Calculated properties

DSH run on rhombohedral H6PdSr [R-3m, #166], same cell size and shape as SrNiH6 finished: calculated E_g^dir = 3.544 eV, median optical excitation energy = 6.214 eV
r2SCAN meta-GGA run on triclinic CsGeS5Ta [P-1, #2], under biaxial strain of +1.2% in the (001) plane finished: unit-cell parameter a = 7.171 Å, lattice constant b = 7.564 Å, lattice constant c = 9.347 Å, mass per unit volume = 4.067 g/cm3, nearest-neighbor distance averaged over all atoms = 2.417 Å, shortest bond length from Ta to its first coordination sphere = 2.303 Å [lab value: CsGeS5Ta (P-1): a = 7.012, b = 7.202, c = 9.267 Å (cell quoted from ICSD entry 417875, on the paper's own axes); unstrained CsGeS5Ta (triclinic, P-1): density 4.363 g/cm³ (calculated from X-ray cell)]
r2SCAN+D3(BJ) run on trigonal SSe7Sn2Ta2 [P3m1, #156], under biaxial strain of +0.8% in the (0001) plane finished: volume = 24.1 A^3/atom
r2SCAN meta-GGA run on β-AlPt finished: incompressibility = 206 GPa
PET-OMat-S (machine-learned potential) run on UIr2Si2 [P4/nmm] (remark: not the ground state) finished: formation energy per atom = -0.81 eV/atom
vdW-DF-cx run on B2 RuV, at 16 GPa finished: calculated electronic band gap = 0.00 eV [lab value: RuV (CsCl type, Pm-3m) at ambient pressure: band gap 0 eV (a metal, no gap)]
GGA-PBEsol run on SrMnIrAs2 [F222], +1.6% uniaxial strain along [001], other dimensions held finished: nearest-neighbor distance averaged over all atoms = 2.608 Å, shortest bond length from Ir to its first coordination sphere = 2.444 Å, longest Ir bond length in the first coordination shell = 2.444 Å
WC run on CdP2Si chalcopyrite finished: electron band mass = 0.34 mₑ